DFT results

Crystal, Symmetry, Case, Functional, Atomic volume [Å3/atom], experiment
La3NbS5, P21/m, -, r2SCAN+rVV10, 24.2, -
YHfSnN3, P1, -, r2SCAN+rVV10, 16.7, -
yttrium iridium oxide (Y₂IrO₅), C2/m, -, DFT-r2SCAN, 13.3, -
Mg-Mn-Ga compound MgMn₂Ga, I4/mmm, -, DFT-r2SCAN, 15.7, -
Ta20Os7Au3, Amm2, -, DFT-r2SCAN, 16.9, -
MgZnNiPtS4, P42nm, -, DFT-r2SCAN, 19.4, -
YNb3O6, Immm, -, DFT-r2SCAN, 12.3, -
GaMn₂Zn₂BiTe₄, Imm2, -, r2SCAN+rVV10, 29.9, -
Al₂MgSiN₄, Pmn2₁, -, DFT-r2SCAN, 10.5, -
VB₂O₄, P2₁/c, -, r2SCAN+U, 8.4, -
copper beryllium oxide (Cu₂BeO₃), I4̄m2, -, DFT-HSE06, 9.4, -
Ba-Sn-Bi compound Ba₃Sn₃Bi₄, C2/m, -, DFT-r2SCAN, 37.9, -
CoBrCl, I212121, -, r2SCAN+U, 28.7, -
yttrium manganese aluminum carbide (YMn₂AlC), Cmcm, -, DFT-r2SCAN, 15.3, -
MgIn2SnO6, Pna21, -, r2SCAN+rVV10, 12.4, -
yttrium scandium silicide (Y₃ScSi₃), P2₁/c, -, DFT-r2SCAN, 22.4, -
yttrium nickel carbide (YNi₂C₂), Pm, -, DFT-r2SCAN, 11.9, -
ScPmSiO₅, P2₁/c, -, DFT-r2SCAN, 13.4, -
copper molybdenum sulfide (CuMoS₂), P2₁/c, -, r2SCAN+rVV10, 16.4, -
barium silver oxide (Ba₂AgO₃), Immm, no spin, DFT-r2SCAN, 18.2, -
GaV2O5, C2/c, -, r2SCAN+U, 11.9, -
AlMn₂O₂F₃, Pca2₁, -, r2SCAN+U, 11.5, -
zinc molybdenum nitride (Zn₃MoN₄), I4̄2m, -, DFT-r2SCAN, 12.1, "Zn3MoN4 (Pmn21): volume = 12.33 Å³/atom (295 K, diffraction)"
ScTiOsO6, P312, -, r2SCAN+U, 11.2, -